Within WC, the strontium iron zinc oxide Sr2FeZnO6 (space group Fm-3m, no. 225) (under 9 GPa) is found to have a net magnetic moment of 0.40 μB per atom. the lanthanum selenide LaSe2 (space group P4/nmm, no. 129) was studied in HSE06, where its computed band gap equals 0.00 eV. Experimentally, LaSe2 (P21/c) has a band gap of 1.06 eV (film, optical transmission). LaRuMnSi2 (space group I-4m2) was studied in r2SCAN, where its longitudinal speed of sound in a polycrystal equals 5.844 km/s, its transverse speed of sound in a polycrystal equals 3.447 km/s and its elastic Debye temperature equals 436.0 K. A15 Cr3Rh (under +3% shear between [110] and [001]) was studied in r2SCAN, where its mean distance to the nearest neighbour equals 2.360 Å, its shortest distance from Rh to its first shell of neighbours equals 2.556 Å and its longest distance from Rh to its first shell of neighbours equals 2.580 Å. Mn2Ga2Se5 (space group P-3m1) was studied in rVV10 (remark: not the ground state), where its density of states within about 0.2 eV of the Fermi level equals 0.276 states/eV per atom, its largest spin moment on one atom equals 4.167 μB, its magnetocrystalline anisotropy (positive for an easy axis) equals 0.092 meV/atom, its magnetocrystalline anisotropy per volume (positive for an easy axis) equals 0.620 MJ/m³, its orbital moment of the most magnetic element equals 0.019 μB and its shear modulus (Hill average) equals 19.02 GPa. the niobium tungsten rhenium sulfide Nb2WReS8 (space group Amm2, no. 38) was studied in HSE06, where its density of states within about 0.4 eV of the Fermi level equals 0.237 states/eV per atom. Ta3MoCo2Cu2 intermetallic (space group P4mm, no. 99) was studied in PBEsol, where its density of states within about 0.2 eV of the Fermi level equals 0.924 states/eV per atom, its spin polarisation near the Fermi level equals -6.86 % and its largest spin moment on one atom equals 0.314 μB. Within optB88-vdW, NiPbBr6 (space group R-3) is found to have a formation energy of -0.77 eV per atom.